| Compound | Symmetry | System | Functional | Remark | Result | expt. |
|---|---|---|---|---|---|---|
| beta-MgMoO4 | - | Ti atom occupying a Mg lattice site (site 2 of 2), 1 in 4 | HSE06 | - | calculated largest eigenvalue gap in the neighborhood of the Fermi level 2.657 eV; calculated occupied-unoccupied gap 0.946 eV; M_tot per cell 2 μ_B; largest local spin magnetic moment μ_spin 0.821 μ_B | undoped MgMoO4 (C2/m): band gap 4.97 eV (single crystal, optical absorption edge) |
| HgZn4S3Te2 | Cm | - | PBEsol | - | E_f -0.52 eV per atom | - |
| L12 Ni3Fe | Pm-3m | V substituting for Ni, 1 in 24 | PBEsol | doubtful | cell length a 3.495 angstrom; average distance from the dopant site to its 12 nearest neighbors 2.484 angstrom; lattice volume change on a per-atom basis 0.523 % | - |
| In7GaTe3Se5 | P3m1 | neutral Se vacancy (site 2 of 5), 48-atom cell, from the pure elements | SOGGA11 | doubtful: it includes the strain energy of another functional's geometry | formation energy 1.78 eV | - |
| gamma-MoC | P-6m2 | Sb substituting for Mo, 1 in 18 | MACE-MPA-0 (machine-learned potential) | - | energy of substitution 4.98 eV | - |
| Hf3Si | I4/mmm | (100) surface, 6.2 Å film | SCAN+rVV10 | doubtful: it includes the strain energy of another functional's geometry | surface formation energy 1.99 J m-2 | - |
| Sc2Ge2Te5 | Cm | (010) surface, 5.8 Å film | HSE06 | - | calculated direct band gap 1.996 eV | - |
| Ti4Pt4GeSi3 | R3m | - | r2SCAN | - | cell length a 4.162 angstrom; unit-cell edge length c 40.81 angstrom | - |
| GdOCl(100) | P4/nmm | 7.8 Å film | HSE06 | - | calculated bandgap 5.51 eV | - |
| La2Rh3AuGa4 | P-4m2 | - | WC | - | electronic DOS in a window of about ±0.4 eV centered on the Fermi energy 0.746 states/eV per atom | - |
| Y2Sb(100) | P4/nmm | 4.4 Å film | LDA | doubtful | electronic DOS in a window of about ±0.2 eV centered on the Fermi energy 1.522 states/eV per atom | - |
| Co5Ni2Al7 | C2/m | neutral antisite Ni on the Al sublattice (next to 6 Al, 6 Co and 2 Ni), 28-atom cell | r2SCAN | - | largest atomic shift in the host crystal 0.027 angstrom | - |
| YAsTe | P4/nmm | neutral Te vacancy, 48-atom cell | HSE06 | - | electronic DOS in a window of about ±0.4 eV centered on the Fermi energy 0.161 states/eV per atom | - |
| 6R-TaS2 | - | Pt atom occupying a Ta lattice site (site 1 of 2), 1 in 8 | HSE06+D3(BJ) | - | electronic DOS in a window of about ±0.4 eV centered on the Fermi energy 0.362 states/eV per atom | - |
| LaCrCl5F | I4mm | - | PBEsol+DMFT | - | calculated bandgap 2.00 eV | - |
| D022 VAl3 | I4/mmm | Li atom occupying a vanadium lattice site, 1 in 9 | HSE06 | - | electronic DOS in a window of about ±0.4 eV centered on the Fermi energy 0.159 states/eV per atom | - |
| CaCu2In | Pmma | - | PET-OMat-S (machine-learned potential) | - | arithmetic mean of the Voigt and Reuss shear moduli 29.76 GPa; VRH Young's modulus 75.91 GPa; isotropic Poisson ratio (VRH) 0.276; longitudinal sound velocity v_l (polycrystalline) 4.005 km s⁻¹; shear sound speed (polycrystalline) 2.229 km s⁻¹; θ_D from elastic constants 274.3 K | - |
| LaNiO6I | P312 | (11-20) surface, 10.4 Å film | r²SCAN+rVV10 | doubtful: it includes the strain energy of another functional's geometry | surface formation energy 1.35 J m-2 | - |
| Ta3Mo | Fm-3m | neutral Ta vacancy (next to 4 Mo and 4 Ta), 32-atom cell, Ta-rich | r2SCAN | - | formation energy 3.48 eV | - |
| WO2 | Pbcn | - | vdW-DF-cx | doubtful: it includes the strain energy of another functional's geometry | E_f -2.10 eV per atom | WO2 (P21/c): formation enthalpy -589.6 kJ/mol, or -2.037 eV/atom (298 K, Kubaschewski thermochemical tables) |
| A15 V3Au | - | - | r²SCAN+SOC | - | electronic DOS in a window of about ±0.4 eV centered on the Fermi energy 1.348 states/eV per atom | - |
| BaBe2N2 | I4/mcm | (101) surface, 9.3 Å film | PBEsol+D3(BJ) | doubtful: it includes the strain energy of another functional's geometry | surface formation energy 1.61 J m-2 | - |
| 2H-WSe2 | - | Cu atom occupying a W lattice site, 1 in 8 | r²SCAN+rVV10 | - | cell length a 3.337 angstrom; unit-cell edge length c 13.12 angstrom; average distance from the dopant site to its 6 nearest neighbors 2.523 angstrom; lattice volume change on a per-atom basis 1.476 % | - |
| AlCo7Si8 | P1 | far pair | r2SCAN | - | pair binding energy (negative = bound) 0.368 eV | - |
| zinc-blende SnGe | - | - | MACE-MPA-0 (machine-learned potential) | - | mean atomic volume 28.5 Å3/atom | - |
| SnGe5Se3Te3 | Cm | - | PET-OMat-S (machine-learned potential) | - | mean atomic volume 27.0 Å3/atom | - |
| Co8NiAg | P3m1 | Pt atom occupying a Co lattice site (site 5 of 8), 12.5% Pt | HSEsol | doubtful: the cell isn't fully relaxed | electronic DOS in a window of about ±0.4 eV centered on the Fermi energy 0.311 states/eV per atom; spin polarization near the Fermi level -25.09 %; M_tot per cell 15.25 μ_B; largest local spin magnetic moment μ_spin 2.219 μ_B | - |
| Ba2Al4Si3Ge | P-4m2 | neutral Al vacancy (site 1 of 3), 30-atom cell | r2SCAN | - | electronic DOS in a window of about ±0.4 eV centered on the Fermi energy 0.264 states/eV per atom | - |
| ZrTi2SnSe8 | - | neutral Ti vacancy in a sheet, 24-atom cell | r2SCAN | - | calculated largest eigenvalue gap in the neighborhood of the Fermi level 0.494 eV; calculated occupied-unoccupied gap 0.494 eV | - |
| Ru4IrNiAl4(110) | P4mm | 6.2 Å film | r2SCAN | - | electronic DOS in a window of about ±0.2 eV centered on the Fermi energy 0.997 states/eV per atom | - |
| Al2AsBi(110) | I-42d | 6.4 Å film | r2SCAN | - | E_vac − E_VBM 4.95 eV | - |
| HfSe3 | - | I atom occupying a Se lattice site (3-fold site) in a sheet, 1 in 48 | PBEsol | - | work function 5.14 eV | - |